KHF (C2/m, No. 12) was studied in r2SCAN, where its static dielectric constant equals 4.1.

Within LDA, Nb2AuC (R-3m, No. 166) is found to have a lowest optical phonon at the zone centre (negative if imaginary) of 79.59 cm⁻¹.

Within PET-OMat-S+D3(BJ) (machine-learned potential), Mg2AuGaSe4 (I-42m) (at 4 GPa) is found to have a lowest optical phonon at the zone centre (negative if imaginary) of -25.72 cm⁻¹.

Within PBEsol+D3(BJ), ordered Mg0.5Cd0.5Te (Cm, No. 8) is found to have a formation energy of -0.51 eV/atom.

Pd2In3 (P-3m1, No. 164) (+2.4% uniaxial deformation along [0001], cell otherwise fixed) was studied in r2SCAN (remark: doubtful: the k-mesh, or the interpolation on it, may be too coarse), where its shortest distance from In to its first shell of neighbours equals 2.765 Å.

Sr2AgAuPd2Si4 (C222) was studied in HSE06, where its bulk modulus equals 95 GPa.

Within PET-OMat-S (machine-learned potential), Mn3Ni2 (Immm, No. 71) is found to have a lowest optical phonon at the zone centre (negative if imaginary) of 93.45 cm⁻¹.

AuGePSe (R3m, No. 160) was studied in HSE12s, where its density of states within about 0.2 eV of the Fermi level equals 0.066 states/eV per atom.

Within PBEsol, CoPdAu2In (P3m1, No. 156) (remark: not the ground state) is found to have a bulk modulus of 134 GPa.

Within r2SCAN, CaPt2B2C (I4/mmm, No. 139) (at the lattice parameters of SrPt2B2C) is found to have a resistivity times mean free path, ρλ (along c) of 27.62 10⁻¹⁶ Ω m².

La2Pt3Si (Pmm2, No. 25) was studied in HSE06, where its density of states within about 0.2 eV of the Fermi level equals 0.453 states/eV per atom.

Within PBEsol, ordered In0.25Al0.75N (Pm, No. 6) (biaxially strained by -1% in the (010) plane) is found to have an energy relative to the unstrained cell of 2.686 meV/atom and a mean in-plane stress, positive in tension of -3.636 GPa.

Na2ZnPbSeS3 (Cm, No. 8) was studied in PBEsol, where its elastic Debye temperature equals 150.3 K.

Within r2SCAN, SrSnO3 (C2/m, No. 12) is found to have a lowest optical phonon at the zone centre (negative if imaginary) of 59.79 cm⁻¹, a mean electronic relative permittivity of 3.576 and a long-wavelength refractive index (mean over directions) of 1.891.

Within PET-OMat-S (machine-learned potential), ordered NiIn0.25Al0.75 (P4/mmm, No. 123) is found to have a volume of 12.9 Å³/atom.

InS (Pnnm, No. 58) (biaxially strained by -3.6% in the (100) plane) was studied in PBEsol, where its energy relative to the unstrained cell equals 11.80 meV/atom and its mean in-plane stress, positive in tension equals -2.263 GPa.

Ti2Al (P63/mmc, No. 194) was studied in PBEsol (remark: without LO-TO splitting), where its highest zone-center phonon equals 359 cm-1.

BaPdO3 (R-3, No. 148) was studied in PBEsol, where its bulk modulus equals 104 GPa.

Within PBEsol, LaRu2Zn3 (P6/mmm, No. 191) is found to have a density of states within about 0.2 eV of the Fermi level of 0.724 states/eV per atom, a shear modulus (Hill average) of 33.14 GPa, a Young's modulus (Hill average) of 91.48 GPa, an elastic constant C11 of 140.5 GPa, an elastic constant C12 of 114.7 GPa and an elastic constant C13 of 102.5 GPa.

CsSrH2F (P4/mmm) (+3% biaxial strain in the (001) plane) was studied in OFR2, where its calculated band gap equals 2.97 eV.

Na3As-type Li3P was studied in PBEsol, where its bulk modulus equals 42 GPa. In experiments on it, the bulk modulus is 30 GPa (hexagonal Na3As-type, powder, 300 K, XRD pressure-volume data).

B3As2Sb (P3m1, No. 156) (-2.25% biaxial strain parallel to (10-10), zero out-of-plane strain) was studied in r2SCAN, where its mean distance to the nearest neighbour equals 2.058 Å, its shortest distance from As to its first shell of neighbours equals 2.015 Å and its longest distance from As to its first shell of neighbours equals 2.118 Å.

Within r2SCAN, ordered Mg0.25Zn0.75Se0.75Te0.25 (Pmm2, No. 25) is found to have a lowest optical phonon at the zone centre (negative if imaginary) of 50.55 cm⁻¹.

TiZr5C3 (R3) was studied in r2SCAN, where its formation energy equals -0.71 eV/atom.

CaZrO3 (R-3c, No. 167) was studied in HSE06, where its volume equals 13.1 Å³/atom. When CaZrO3 (Pm-3m) is measured, the volume is 12.99 Å³/atom (diffraction).

Within r2SCAN+SOC, PbSi4C (Imm2, No. 44) is found to have a volume of 19.2 Å³/atom.

KScSe2 (P-3m1, No. 164) was studied in PBEsol on HSE06 bands with spin–orbit coupling, where its hole mobility at 300 K (mean over directions) equals 45.72 cm²/(V s), its hole mobility at 300 K (in the basal plane) equals 63.34 cm²/(V s) and its hole mobility at 300 K (along c) equals 10.49 cm²/(V s).

Within Stillinger-Weber (force field), CdZn5S4Se2 (P3m1, No. 156) is found to have a volume of 21.6 Å³/atom.

Within r2SCAN, chalcopyrite CuInS2 (I-42d, No. 122) (biaxially strained by +1% in the (001) plane) is found to have a calculated smallest direct gap of 0.308 eV. In experiments on unstrained CuInS2 (I-42d), the band gap is 1.57 eV.

Cu2SnS3 (Imm2, No. 44) (P = 12 GPa) was studied in r2SCAN (remark: doubtful: the gap is so narrow that the bands may be crossed or inverted), where its calculated smallest direct gap equals 0.058 eV.

ZrTiRu (I4mm) was studied in PBEsol, where its volume equals 16.6 Å³/atom.

zinc blende AlP (under uniaxial strain of +3.6% in the [111] direction) was studied in HSE06, where its calculated band gap equals 2.22 eV. Experimentally, unstrained AlP (zincblende, F-43m) has a band gap of 2.42 eV (300 K, indirect).